First-principles data

1. monoclinic TaVSi6C8 (space group Pm): MACE-MPA-0 (machine-learned potential) volume 11 Å³ per atom
2. orthorhombic IrGe (space group Pnma): r²SCAN volume 16 Å³ per atom; vs expt.: volume 15.37 Å³/atom (diffraction)
3. monoclinic TaNb2VO10 (space group Cm), at 8 GPa: PET-OMat-S+D3(BJ) (machine-learned potential) volume 12 Å³ per atom
4. tetragonal Cs2KSnOF5 (space group I4mm), -0.8% uniaxial strain along [110]: CHGNet 0.3.0+D3(BJ) (machine-learned potential) volume 20 Å³ per atom
5. tetragonal HfTiRuCo (space group P4mm): TM volume 15 Å³ per atom
6. orthorhombic TaTiV5Pd (space group Immm): PET-OMat-S (machine-learned potential) volume 15 Å³ per atom
7. monoclinic LiScTiCoCu2Al3 (space group Pm): GGA-PBEsol volume 14 Å³ per atom
8. orthorhombic TiWMoCo (space group Imm2): r²SCAN volume 15 Å³ per atom
9. NiPt (space group Pmma), at 9 GPa: EAM (force field) volume 12 Å³ per atom
10. In3Al2N4As (space group Imm2), -0.8% biaxial strain in the (001) plane: GAM volume 16 Å³ per atom
11. trigonal InAl5P3Sb3 (space group P3m1): r²SCAN volume 26 Å³ per atom
12. tetragonal HfZr4N5 (space group I4/mmm), +1.2% biaxial strain in the (001) plane: GGA-PBEsol volume 12 Å³ per atom